Computed values

Calculations on Sn3Si7 (R3m) with PET-OMat-S (machine-learned potential) (remark: without LO-TO splitting) yield an ω_max(Γ) of 466 cm-1.
Calculations on Mg2AsF (R-3m) (at 10 GPa) with CHGNet 0.3.0 (machine-learned potential) yield a mean atomic volume of 15.0 Å3/atom.
With GGA-PBEsol, we obtain for Bi4N3F3 (C2/m) (remark: doubtful) a DOS near EF (about ±0.2 eV) of 0.028 states/eV per atom.
Calculations on HfSi5C5Sn (P3m1) with rev-vdW-DF2 yield a mean atomic volume of 12.7 Å3/atom.
Calculations on rock-salt LiBr (Fm-3m) with DFT-LDA yield a mean clamped-ion dielectric constant of 3.693, a long-wavelength index of refraction (isotropic average) of 1.922 and a signed birefringence (nε − nω) of 0.000. Experimentally, it has an electronic permittivity of 3.16 (293 K) and a refractive index of 1.752 (long-wavelength limit, n infinity).
With SevenNet-0 (machine-learned potential), we obtain for SnCO4 (P2) an isotropic shear modulus μ (Hill approximation) of 25.76 GPa, an E_VRH of 68.87 GPa, a Poisson's ratio (Voigt–Reuss–Hill average) of 0.337, a longitudinal wave velocity of the polycrystalline aggregate of 4.680 km s⁻¹, a polycrystalline shear wave velocity of 2.321 km s⁻¹ and a Debye temperature derived from elastic moduli of 345.9 K.
With MACE-MPA-0 (machine-learned potential), we obtain for ZnSnN2 (P3m1) (remark: without LO-TO splitting) an ω_max(Γ) of 601 cm-1.
With LAK, we obtain for AlGaNP (Pmm2) ([100] axis strained uniaxially by -0.75%) a calculated direct band gap of 0.314 eV.
Calculations on K2HgO2 (I4/mmm) (+1% uniaxial strain along [110], other dimensions held) with GGA-PBEsol yield an avg. NN distance rNN of 2.240 Å, a minimum first-shell coordination distance d_min of O of 1.981 Å and a largest O–ligand distance in the first coordination shell of 1.981 Å.
Calculations on the tantalum arsenide TaAs2 (C2/m) (+1.6% (010) biaxial strain) with PET-OMAD-S+D3(BJ) (machine-learned potential) (remark: without LO-TO splitting) yield an ω_max(Γ) of 267 cm-1. In the lab, unstrained TaAs2 (monoclinic, C2/m) shows a highest zone-centre phonon of 286.3 cm⁻¹ (single crystal, 10 K, polarized Raman scattering).
Calculations on W3Ta2S5Se5 (Cm) with PBE+D3(BJ) yield an E_f of -0.86 eV atom⁻¹.
With PBE+rVV10L, we obtain for cubic perovskite SnPbO3 (remark: without LO-TO splitting) an ω_max(Γ) of 655 cm-1.
Calculations on the strontium titanium tin oxide Sr2TiSnO6 (C2/m) with GGA-PBEsol yield a calculated electronic band gap of 2.79 eV.
With revPBE, we obtain for the manganese zinc oxide Mn4ZnO8 (C2/m) a total magnetic moment per atom of 0.13 μ_B/atom.
With GGA-PBE, we obtain for AgGaSSe (Pc) (P1 order with 50% unlike pairs) an E_f of -0.48 eV atom⁻¹.
Calculations on TaNbN2 (P3m1) with PET-OMAD-S (machine-learned potential) (remark: without LO-TO splitting) yield an ω_max(Γ) of 625 cm-1.
With WC, we obtain for the aluminum gallium oxide AlGaO3 (R3c) (+1.2% (0001) biaxial strain) a reciprocal of the direction-averaged inverse hole effective mass of 1.642 m0.
Calculations on VSeTe (P3m1) (in the unit cell of NbSeTe) with PBE+D3(BJ) yield an avg. NN distance rNN of 2.596 Å and a V-site bond length averaged over the 6 nearest neighbours of 2.614 Å.
With GGA-PBE, we obtain for the Ta-Cd compound TaCd3 (Pm-3m) (-0.5% (001) biaxial strain) a mean atomic volume of 19.8 Å3/atom.
Calculations on TiCuAl (P3m1) with r2SCAN meta-GGA yield an isotropic shear modulus μ (Hill approximation) of 52.40 GPa, an E_VRH of 136.5 GPa, a C11 of 188.4 GPa, a C12 of 65.96 GPa, a C13 of 71.40 GPa and a C33 of 251.4 GPa.
With GGA-PBEsol, we obtain for half-Heusler PtTiGe (F-43m) (under biaxial strain of +1.6% in the (001) plane, other dimensions fixed) a reciprocal of the direction-averaged inverse hole effective mass of 0.632 m0, an elastic strain energy of 9.207 meV per atom and a mean in-plane stress σ∥ (positive = tensile) of 5.367 GPa.
With GGA-PBE, we obtain for the barium strontium zirconium oxide BaSrZr2O6 (Amm2) a mean atomic volume of 15.0 Å3/atom.
Calculations on the zirconium titanium silicide ZrTi3Si8 (Amm2) ([100] axis strained uniaxially by -0.75%) with PET-MAD-S 1.6 (machine-learned potential) yield an elastic strain energy of 0.584 meV per atom and a σ (uniaxial, tension positive) of -1.677 GPa.
With GGA-PBEsol, we obtain for NaCl-type BiY (remark: without LO-TO splitting) an ω_max(Γ) of 149 cm-1.